Computed values

MS0 predicts that rhombohedral MgZn₆Te₇ in R3m (remark: doubtful: it includes the strain energy of another functional's geometry) has a formation energy of -0.5 eV atom⁻¹.
DFT (r2SCAN) predicts that tetragonal bismuth antimonate in I4₁/amd (lattice parameters set to BiVO₄ values) has a θ_D from the mean sound velocity of 272.4 K.
PET-MAD-S 1.6+D3(BJ) (machine-learned potential) gives trigonal Hf₂ZrSn₂Se₁₀ in P3̄m1 a wavenumber of the lowest-lying optical phonon at the Brillouin zone centre (negative if imaginary) of 11.70 cm-1.
As measured, unstrained SrZn2Sb2 (P-3m1) has a volume of 27.06 Å³/atom (diffraction). DFT (r2SCAN) gives SrZn2Sb2 in P-3m1 (-1.2% uniaxial strain along [1-100]) a mean atomic volume of 27 Å3/atom.
r2SCAN+rVV10 gives orthorhombic Ge₃Se₂S in Amm2 ((001)-plane biaxial strain: -0.8%) a longest Se bond length in the first coordination shell of 2.749 Å and an out-of-plane strain normal to (001) of 0.453 %.
PET-OMat-S (machine-learned potential) gives cubic MgPdNiIn in F4̄3m a wavenumber of the lowest-lying optical phonon at the Brillouin zone centre (negative if imaginary) of 108.0 cm-1.
rSCAN predicts that Hf3Ge2 in P4/mbm (-2.4% biaxial strain in the (001) plane) has a DOS within ~0.2 eV of E_F of 0.590 states/eV per atom.
Experiment gives Rb2MnCl4 (I4/mmm) a volume of 29.40 Å³/atom (diffraction). DFT (LDA) predicts that tetragonal dirubidium manganese tetrachloride in I4/mmm has a mean atomic volume of 26 Å3/atom.
Experiment gives In (I4/mmm) a band gap of 0 eV (a metal, no gap). HSE12s gives bct indium metal a calculated E_g of 0.0 eV.
MS1 gives triclinic WMo₂ in P1̄ a DOS within ~0.2 eV of E_F of 0.530 states/eV per atom.
In experiments on C5H13O3P (P21/c), the volume is 8.98 Å³/atom (100 K, diffraction). r2SCAN+D3(BJ) gives monoclinic C₅H₁₃O₃P in P2₁/c a mean atomic volume of 9 Å3/atom.
DFT (LDA) predicts that monoclinic YTaN₂O in C2/m (remark: doubtful: it includes the strain energy of another functional's geometry) has a formation energy of -2.3 eV atom⁻¹.
DFT (r2SCAN) predicts that tetragonal AgCu₈ in I4/mmm has a formation energy of 0.0 eV atom⁻¹.
HISS gives hexagonal chromium titanium aluminium carbide in P6₃/mmc ([0001] axis strained uniaxially by -1%) a calculated E_g of 0.0 eV.
SCAN+rVV10 predicts that trigonal Hf₂CN₄ in P3̄m1 ((0001)-plane biaxial strain: +1%) has a conduction-band effective mass of 0.94 m₀.
DFT (PBEsol) gives tetragonal Fe₂NiB₂ in P4/mbm (remark: without LO-TO splitting) a highest Γ-point phonon frequency of 745 cm-1.
DFT (r2SCAN) predicts that tetragonal Mg₃Y₄Ga in P4/mmm has a cell length a of 3.729 Å, a unit cell dimension c of 15.11 Å, a mass density of 3.937 g/cm^3 and a mean nearest-neighbor separation of 3.217 Å.
LAK gives monoclinic BaHfAs₂O₈ in C2/m a conduction-band effective mass of 0.46 m₀.
PET-OMat-S (machine-learned potential) gives Pt3S3TeSe2 in Cm (remark: doubtful: it relaxed to a cell whose proportions differ from the given one's by over 8%) a mean atomic volume of 23 Å3/atom.
When UGe2 (Cmmm) is measured, the saturation moment per atom is 0.493 μB (orthorhombic, ordered moment). hybrid DFT (HSE06) predicts that UGe2 in Cmmm has a net magnetization of 0.6 μ_B/atom.
DFT (r2SCAN) predicts that orthorhombic WCuAl in Imma has a shear modulus (VRH average) of 137.5 GPa, a Young's modulus E in the Hill approximation of 341.2 GPa, a VRH Poisson's ratio of 0.241, an isotropic aggregate V_P of 5.946 km s⁻¹, a transverse wave speed c_T in a polycrystalline solid of 3.475 km s⁻¹ and a θ_D from the mean sound velocity of 483.9 K.
r2SCAN+SOC gives rhombohedral AuGa₄Sb in R3̄m (lattice parameters set to AuSn₄Sb values) a DOS within ~0.2 eV of E_F of 0.433 states/eV per atom.
DFT (PBEsol) gives Mn3FeNi4 in P2/m a net magnetization of 2.0 μ_B/atom.
BEEF-vdW gives tetragonal MoRu₂Ni in P4/mmm (lattice parameters set to NbRu₂Ni values) a DOS within ~0.2 eV of E_F of 0.839 states/eV per atom, a Fermi velocity averaged over the Fermi surface of 3.853 10⁵ m/s and a max. atomic spin moment m_s of 0.000 μ_B.